Ba2SrSeO6 (Fm-3m) was studied in SCAN+rVV10, where its volume per atom equals 14.6 Å³/atom.
Sn₂CdMgSr (F222) was studied in DFT (r2SCAN), where its volume per atom equals 28.2 Å³/atom.
Within hybrid DFT (HSE06), BiCo₂Mn (Immm) is found to have a volume per atom of 15.1 Å³/atom.
Y₂BaSi₆ (R3̄m) was studied in PET-OMat-S (machine-learned potential), where its volume per atom equals 21.1 Å³/atom.
Within LAK, GaGeSb2 (R-3m) is found to have a volume per atom of 25.6 Å³/atom.
Within DFT (PBEsol), Au₂Hf (I4/mmm) is found to have a volume per atom of 18.0 Å³/atom.
BiYK₂Se₂S₂ (P2/m) was studied in mBEEF, where its volume per atom equals 28.6 Å³/atom.
Within hybrid DFT (HSE06), cubic perovskite BaSiO₃ is found to have a volume per atom of 10.8 Å³/atom.
Cu₂TaMg (P4/mmm) was studied in DFT (LDA), where its volume per atom equals 14.3 Å³/atom.
ZnCaAs (C2/m) was studied in r2SCAN+rVV10+SOC, where its volume per atom equals 22.4 Å³/atom.
Within HSE06+D3(BJ), Sn3Se4Te2 (P3m1) (at 1 GPa) is found to have a volume per atom of 25.7 Å³/atom.
Rb₂HOCl (P2₁/m) was studied in hybrid DFT (HSE06), where its volume per atom equals 25.0 Å³/atom.
Hf₃S₄Se₂ (P31m) was studied in MACE-MPA-0+D3(BJ) (machine-learned potential), where its volume per atom equals 22.3 Å³/atom.
OsNaCsO₄ (I4̄) was studied in AM05, where its volume per atom equals 24.1 Å³/atom.
Within DFT (r2SCAN), Sc2InN (P63/mmc) is found to have a volume per atom of 17.1 Å³/atom.
SnZnCs₂Te₄ (I4̄2m) was studied in r2SCAN+SOC, where its volume per atom equals 39.2 Å³/atom.
Within TM, AlTiSc₂O (P4/mmm) is found to have a volume per atom of 15.7 Å³/atom.
ZnAg₂GeS₄ (Pc) was studied in r2SCAN+SOC, where its volume per atom equals 21.5 Å³/atom.
Within r2SCAN+D3(BJ), Ba₃Si₅ (P6̄2m) is found to have a volume per atom of 28.3 Å³/atom.
Within hybrid DFT (HSE06), ZnCd₃O₄ (P4̄3m) (-1% biaxial strain in the (110) plane) is found to have a volume per atom of 15.0 Å³/atom.
Within EAM (force field), Re (Pm-3n) is found to have a volume per atom of 14.7 Å³/atom. When Re (P63/mmc) is measured, the volume is 14.71 Å³/atom (diffraction).
Within SevenNet-l3i5 (machine-learned potential), ScSeO₃Cl (P2₁/m) is found to have a volume per atom of 18.0 Å³/atom.
layered perovskite TiSr₂O₄ (+0.5% biaxial strain in the (110) plane) was studied in DFT (PBEsol), where its volume per atom equals 13.5 Å³/atom. As measured, unstrained TiSr2O4 (I4/mmm) has a volume of 13.58 Å³/atom (diffraction).
Within DFT (r2SCAN), Mo₂V₃ (I4/mmm) is found to have a volume per atom of 14.1 Å³/atom.
D022 Pd₃Nb (-0.5% biaxial strain in the (110) plane) was studied in PET-OMat-S (machine-learned potential), where its volume per atom equals 15.6 Å³/atom. When unstrained Pd3Nb (I4/mmm) is measured, the volume is 15.01 Å³/atom (diffraction).
Cu4SSeTe2 (P3m1) (+3% biaxial strain in the (10-10) plane) was studied in DFT (r2SCAN), where its volume per atom equals 21.8 Å³/atom.
InAl₃NPAs₂ (Amm2) was studied in DFT (PBEsol), where its volume per atom equals 19.5 Å³/atom.
MgCd3TeS2Se (Pm) was studied in PET-MAD-S 1.6 (machine-learned potential), where its volume per atom equals 27.9 Å³/atom.
Within LAK, Si₄C₃Ge (P4̄3m) (at 6 GPa) is found to have a volume per atom of 12.4 Å³/atom.
Within PET-OMAD-S (machine-learned potential), LiCsTe (P6̄m2) is found to have a volume per atom of 36.1 Å³/atom.
Hf2TiVN (P4/mmm) was studied in MS-PBEl, where its volume per atom equals 15.8 Å³/atom.
Within HSE12+SOC, La2PdIrGa4 (Amm2) is found to have a volume per atom of 20.6 Å³/atom.